{"compound": "ordered Ga0.5Al0.5N", "space_group": "R-3m, #166", "method": "DFT (PBE)", "average volume per atom [A^3/atom]": 9.1}
{"compound": "CoRu3Ni2Si3", "space_group": "I-4m2, #119", "method": "DFT (PBEsol)", "average volume per atom [A^3/atom]": 13.5}
{"compound": "SiO2", "space_group": "Imma", "method": "DFT (PBE)", "average volume per atom [A^3/atom]": 19.0, "experimental value": "SiO2 (P3221): volume = 12.56 Å³/atom (diffraction)"}
{"compound": "ZnGeN2", "space_group": "R3m, #160", "method": "optB88-vdW", "average volume per atom [A^3/atom]": 12.1, "experimental value": "ZnGeN2 (Pna21): volume = 11.40 Å³/atom (diffraction)"}
{"compound": "PtPd3Si4", "space_group": "Pm, #6", "system": "+2.4% biaxial strain in the (010) plane", "method": "DFT (r2SCAN)", "average volume per atom [A^3/atom]": 15.1}
{"compound": "InGa2Al3N6", "space_group": "P3m1, #156", "system": "-1% uniaxial strain along [0001]", "method": "PET-OMat-S (machine-learned potential)", "average volume per atom [A^3/atom]": 11.8}
{"compound": "NbMo3", "space_group": "Cmmm", "system": "-1% uniaxial strain along [010]", "method": "DFT (r2SCAN)", "average volume per atom [A^3/atom]": 16.1}
{"compound": "TbCo2Ni3", "space_group": "Cmmm, #65", "system": "-2% biaxial strain in the (100) plane", "method": "PET-OMat-S (machine-learned potential)", "average volume per atom [A^3/atom]": 13.3}